Simulation summary

orthorhombic NbW₂Mo₉ [Immm, no. 71], (010)-plane biaxial strain: +0.75% | HSE | DOS within ~0.4 eV of E_F: 0.431 states/eV per atom | ΔE vs. the undeformed cell: 2.660 meV per atom | average in-plane normal stress (+ tensile, − compressive): 3.472 GPa
TiMoC [P31m] | r²SCAN | e-ph resistivity at 300 K (I ∥ ab): 82.11 uOhm cm | phonon-limited electrical resistivity ρ_c at 300 K: 139.3 uOhm cm | electron-phonon coupling strength λ: 0.566 | electron mean free path λ (300 K): 2.759 nm
orthorhombic W₂VSi₂Ge [Cmmm, no. 65], at the lattice parameters of Ti₂VSi₂Ge | GGA-PBEsol | DOS within ~0.2 eV of E_F: 0.670 states/eV per atom | Drude plasma energy ħω_p averaged over directions: 6.773 eV | mean ρ_0 × λ over crystal directions: 6.751 10⁻¹⁶ Ω m²
tetragonal Li₂LaAlO₄ [I4̄2m, no. 121], (110)-plane biaxial strain: +0.8% | optB88-vdW | cell volume per atom: 11.6 Å^3/atom
trigonal ordered Sc₀.₂₅In₀.₅Ga₀.₂₅N [P3m1, no. 156] | HSE | calculated energy gap: 1.95 eV
NaIn3P2Te2 [P-4m2], -3% biaxial strain in the (001) plane, other dimensions held | r²SCAN | ΔE vs. the undeformed cell: 17.11 meV per atom | average in-plane normal stress (+ tensile, − compressive): -3.111 GPa
cubic ordered Mg₀.₇₅Cd₀.₂₅S [P4̄3m, no. 215], under uniaxial strain of -1.5% in the [001] direction | GGA-PBEsol (remark: without LO-TO splitting) | top zone-centre optical mode: 343 cm-1
YAgGa2Al [F222] | WC | DOS within ~0.4 eV of E_F: 0.233 states/eV per atom
trigonal CaMn₂As₂ [P3̄m1, no. 164], +3% (0001) biaxial strain, out-of-plane dimension fixed | GGA-PBEsol (remark: not the ground state; without LO-TO splitting) | top zone-centre optical mode: 277 cm-1
wurtzite-derived Mg₂SbN₃, under uniaxial strain of -2.4% in the [001] direction | r²SCANh | calculated smallest direct gap: 2.619 eV
cubic ordered Al₀.₅Ga₀.₅Co [Fm3̄m, no. 225] | HSE | cell volume per atom: 11.3 Å^3/atom
TaNbW2Mo8 [P-1], +1.2% biaxial strain in the (100) plane | MACE-MPA-0 (machine-learned potential) | ΔE vs. the undeformed cell: 6.378 meV per atom | average in-plane normal stress (+ tensile, − compressive): 5.170 GPa
cubic TiO₂ [Fd3̄m, no. 227] | PET-OMAD-S (machine-learned potential) | cell volume per atom: 24.1 Å^3/atom; vs observed: TiO2 (P42/mnm): volume = 10.41 Å³/atom (diffraction)
orthorhombic Ba₂Au₃Ge [Pmm2, no. 25] | r²SCAN | cell volume per atom: 28.2 Å^3/atom
tetragonal LaLuCu₂O₂Se₂ [P4mm, no. 99] | r²SCAN | harmonic mean of the directional hole effective masses: 0.620 m_e
BaPdSn3 [Fmm2] | HSE | cell volume per atom: 27.2 Å^3/atom
Au2InAlTe4 [I-4] | HSE (remark: doubtful: it includes the strain energy of another functional's geometry) | E_f: -0.37 eV/atom
monoclinic ordered Sc₀.₄In₀.₂Ga₀.₄N [C2/m, no. 12] | GGA-PBEsol (remark: without LO-TO splitting) | top zone-centre optical mode: 645 cm-1
hexagonal AuCu [P6̄m2, no. 187] | RPA@r²SCAN | E_f: 0.01 eV/atom; vs observed: AuCu (P4/mmm): formation enthalpy = -18 kJ/mol, or -0.093 eV/atom (320 K)
Ni2InSn [P63/mmc] | GGA-PBEsol | DOS within ~0.2 eV of E_F: 0.352 states/eV per atom | G_H: 54.23 GPa | Young's modulus (Voigt–Reuss–Hill average): 142.8 GPa | second-order elastic constant C11: 222.1 GPa | second-order elastic constant C12: 103.7 GPa | second-order elastic constant C13: 91.33 GPa
rhombohedral LiCO₃ [R3̄c, no. 167] | GGA-PBEsol | optical reflectance for 589 nm light: 16.24 % | refractive index n (λ = 589 nm): 2.038 | extinction coefficient κ (λ = 589 nm): 0.709 | refractive index n (λ = 193 nm): 1.841 | extinction coefficient κ (λ = 193 nm): 0.023
monoclinic YLuTa₂O₈ [C2, no. 5] | LDA (remark: doubtful: it includes the strain energy of another functional's geometry) | E_f: -3.64 eV/atom
L12 AlCu₃, under an applied pressure of 3 GPa | rMS-RPBEl | DOS within ~0.2 eV of E_F: 0.295 states/eV per atom | average band velocity magnitude at E_F: 10.87 10⁵ m/s
orthorhombic La₂NiGa₃ [Pmm2, no. 25] | BEEF-vdW | E_f: -0.61 eV/atom